First-principles data

When GaInP₂ (P3m1) ((0001) biaxial strain, ε = -1.6%) is calculated with PBE+D3, the energy relative to the unstrained cell is 5.768 meV/atom and the mean in-plane stress, positive in tension is -2.545 GPa. When NiPd (R3̄m) ((0001) biaxial strain, ε = +2%) is calculated with LDA, the net moment is 0.51 μB per atom. When YSc (P-6m2) (+2.4% biaxial strain in the (0001) plane, other dimensions held) is calculated with PET-MAD-S 1.6 (machine-learned potential), the lowest optical phonon at the zone centre (negative if imaginary) is 110.0 cm⁻¹. When rhombohedral Sb (R-3m) is calculated with WC (remark: without LO-TO splitting), the top optical phonon is 141 cm⁻¹. Measurements on Sb (R-3m) find a highest zone-centre phonon of 150 cm⁻¹ (at room temperature, by Raman spectroscopy, on crystalline antimony of 99.999% purity). When GaLi₃K₂O₄ (P2₁/c) ((001) biaxial strain, ε = +1.6%) is calculated with GGA-PBE, the longest distance from K to its first shell of neighbours is 3.089 Å and the strain normal to the (001) plane is -1.062 %. We ran r²SCAN on CrCsS₂ (R3̄m) and found that its elastic constant C44 is 32.86 GPa, its largest spin moment on one atom is 2.884 μB, its Poisson's ratio (Hill average) is 0.238, its longitudinal speed of sound in a polycrystal is 4.866 km/s, its transverse speed of sound in a polycrystal is 2.852 km/s and its elastic Debye temperature is 330.4 K. We ran WC on lanthanum nitride (Fm3̄m) (keeping the TmN lattice) and found that its computed band gap is 0.00 eV. When layered perovskite VSr₂O₄ ((110) biaxial strain, ε = +1.5%) is calculated with GGA-PBEsol, the net moment is 0.12 μB per atom. We ran PBE0@PBE on NbTaLiKO₆ (R3) and found that its computed smallest direct gap is 5.196 eV. When HgCd₄Te₅ (R3m) ((0001) biaxial strain, ε = -0.8%) is calculated with GGA-PBEsol, the lattice constant a is 4.561 Å, the lattice constant c is 56.58 Å, the density is 6.295 g/cm³, the mean distance to the nearest neighbour is 2.804 Å, the shortest distance from Cd to its first shell of neighbours is 2.802 Å and the longest distance from Cd to its first shell of neighbours is 2.812 Å. We ran GW (G0W0 from PBE) on lithium hexafluoroaurate (R3̄) ((0001) biaxial strain, ε = +1.6%) and found that its computed band gap is 5.48 eV. When YNa₂Te₂F (Cmmm) is calculated with GGA-PBE, the hole mass (harmonic mean over directions) is 0.679 m_e. When Ga₂PbH₂ (P3̄m1) is calculated with GGA-PBEsol, the energy of formation is 0.17 eV per atom. When SrCu2O3 (Cmmm) (-3.6% biaxial strain in the (010) plane, other dimensions held) is calculated with r²SCAN (remark: doubtful), the energy relative to the unstrained cell is 29.07 meV/atom. When Al₂TiBi₃O₉ (P4/mmm) (at a pressure of 4 GPa) is calculated with LDA, the volume is 10.7 Å³ per atom. We ran BLYP on a sheet of Si₃H (under an in-plane biaxial strain of +2%) and found that its ionization potential is 4.66 eV. When BiLi₂SbO₆ (P4/m) (at a pressure of 9 GPa) is calculated with GGA-PBE, the volume is 11.7 Å³ per atom. When Sr2HfGeO6 (Fm-3m) (at 5 GPa) is calculated with HSE03, the computed smallest direct gap is 6.219 eV. We ran GGA-PBEsol on lead titanate (Pm3̄m) (keeping the PbHfO₃ lattice) and found that its computed band gap is 1.64 eV. When Al₂CuNi (P4mm) is calculated with revTPSS (remark: doubtful: it includes the strain energy of another functional's geometry), the energy of formation is -0.31 eV per atom. When CuLi₃B₄C₄ (P2/m) (uniaxially strained by +3% along [001]) is calculated with r²SCAN, the computed smallest direct gap is 0.537 eV. When SnGe₄STe₄ (R3m) is calculated with GGA-PBE, the computed smallest direct gap is 0.520 eV. When iron(III) niobate (Cmmm) is calculated with GGA-PBEsol, the energy of formation is -2.06 eV per atom. When TaZrN2 (P-6) (on the lattice of TaVN2) is calculated with TPSS, the density of states within about 0.4 eV of the Fermi level is 0.308 states/eV per atom.